DFT results

r2SCAN+SOC run on InGa2Al3Sb6 in P3m1, (11-20) in-plane biaxial strain of -1% finished: calculated band gap = 0.20 eV
PBEsol+DMFT run on ilmenite TiFeO3 finished: calculated band gap = 1.92 eV
revM11 run on InAl5As3Bi3 in P3m1, constrained to the InAl5As3Sb3 lattice finished: calculated band gap = 4.46 eV
HSE06 run on ScNbO4 in I41/amd finished: calculated band gap = 5.17 eV; vs experimental value: ScNbO4 (monoclinic wolframite-type, P2/c): band gap = 4.8 eV (powder, UV-vis diffuse reflectance)
r2SCAN run on Mg2SeS in P-4m2, superlattice, 1/1 stacking finished: calculated band gap = 3.48 eV
HISS run on Sr2CaS3 in P-3m1 finished: calculated band gap = 3.87 eV
GLLB-SC run on KRb2VO4 in I-42m, external pressure of 2.5 GPa finished: calculated band gap = 5.91 eV
HISS run on In2GaTeSe2 in P3m1, uniaxial strain ε = +1.6% along [11-20] finished: calculated band gap = 0.95 eV
SCAN+rVV10 run on Y6AlGaSe4 in C2/m finished: calculated band gap = 0.00 eV
vdW-DF3-opt1 run on SrMgZnGa2 in I-4m2 finished: calculated band gap = 0.00 eV
HSE06 run on RbKO2 in C2/c, uniaxial strain ε = +0.75% along [001] finished: calculated band gap = 3.67 eV
PBEsol+D3(BJ) run on Al2S2Se in Imm2, constrained to the Ga2S2Se lattice finished: calculated band gap = 1.15 eV
PBEsol run on Cd3Zn3Se2Te4 in Cm finished: calculated band gap = 0.29 eV
LDA run on ScTiZn in P4/nmm finished: calculated band gap = 0.00 eV
GLLB-SC run on YBrCl2 in P1 finished: calculated band gap = 7.39 eV
r2SCAN run on ZrNb3N4 in I4/mmm finished: calculated band gap = 0.00 eV
SCAN run on Tl2AsPF8 in C2 finished: calculated band gap = 4.08 eV
WC run on ReAlSn in P4/nmm (remark: doubtful: the gap is so narrow that the bands may be crossed or inverted) finished: calculated band gap = 0.04 eV
PBEsol+D3(BJ) run on Cs5AgI4 in I4/mmm finished: calculated band gap = 1.63 eV
HSE06 run on rutile SnO2 in P42/mnm, -4.5% uniaxial strain along [110] finished: calculated band gap = 3.06 eV; vs experimental value: unstrained SnO2 (rutile, P42/mnm): band gap = 3.8 eV (powder, UV-vis-NIR diffuse reflectance)
HSE06 run on Cu3Si (tricopper silicide) in P4/mmm finished: calculated band gap = 0.00 eV
PBEsol run on Cs2MgH4 in I4/mmm finished: calculated band gap = 2.87 eV
HSE06+D3(BJ) run on Te2Se in Cmcm finished: calculated band gap = 0.00 eV
PBEsol run on In2Ga3BSb6 in Pmm2 finished: calculated band gap = 0.00 eV